Bi2HgSn [Pmmn] was studied in r2SCAN+rVV10, where its V/N equals 29.1 Å³/atom.
The (310) surface of Cr3Si [Pm-3n] (no spin) was studied in DFT (PBEsol), where its specific surface energy equals 3.42 J/m^2.
The (10-1) face of C2HfNb2 [C2/c] was studied in r2SCAN meta-GGA, where its vacuum work function equals 4.02 eV.
Hf2Mn [Fd-3m] was studied in r2SCAN meta-GGA, where its total magnetic moment per atom equals 0.00 μB/atom.
The (0001) face of palmierite-type lead orthovanadate was studied in r2SCAN+rVV10, where its specific surface energy equals 0.50 J/m^2.
Within r2SCAN+rVV10, Al2Se4V [P-3m1] is found to have a ρ of 4.28 g/cm³, a decomposition energy ΔEd (compound minus competing phases) of 5 meV/atom and an atomisation energy per atom of 4.33 eV atom⁻¹.
ordered Ge0.25Si0.75 [P-4m2] was studied in HSE06, with r2SCAN's spin-orbit correction, where its calculated band gap Eg in the photovoltaic cell equals 0.88 eV.
Fe9O10 [P-1] (start: HSE06) was studied in spin-polarised G0W0@HSE06, where its E(lowest unoccupied d) − E_CBM (G₀W₀/HSE06) equals 0.00 eV.
wurtzite indium phosphide was studied in HSE06 hybrid DFT, where its calculated band-gap energy equals 1.42 eV. Experiment gives InP (P63mc) a band gap of 1.42 eV (nanostructure, 300 K, photoluminescence).
Cu2ZnGeTeS3 [Cm] was studied in r2SCAN meta-GGA, where its ρ equals 4.96 g/cm³, its decomposition energy ΔEd (compound minus competing phases) equals 52 meV/atom and its atomisation energy per atom equals 3.47 eV atom⁻¹.
lithium aluminum selenide [Pna21] was studied in derived from r2SCAN and from AFQMC on cohesion (with the RPA's size correction), where its volume-normalised AFQMC cohesive energy equals 0.1681 eV/Å³.
Within r2SCAN meta-GGA, the (100) surface of C15 LaRh2 [Fd-3m] is found to have a vacuum work function of 3.26 eV.
Within r2SCAN meta-GGA, Fe15Mn2Sm2 [R-3m] (remark: 4f moments left out) is found to have a maximum atomic magnetic moment μ_max of 3.55 μ_B, a volume magnetization μ0M of 1.94 T, an absolute value of the spin polarization at EF of 66 % and an energy by which FM order is favored over the best competing order of 46 meV per magnetic atom.
Mo2Fe3Si [P63/mmc] was studied in OFR2, where its enthalpy of formation equals -0.24 eV atom⁻¹.
Al2O5Pb [Cmcm] was studied in r2SCAN meta-GGA, where its modulus of rigidity equals 59 GPa and its modulus of elasticity equals 158 GPa.
The (100) face of cubic lanthanum titanium trioxide was studied in r2SCAN meta-GGA (remark: perhaps lowered by a distortion), where its specific surface energy equals 1.32 J/m^2.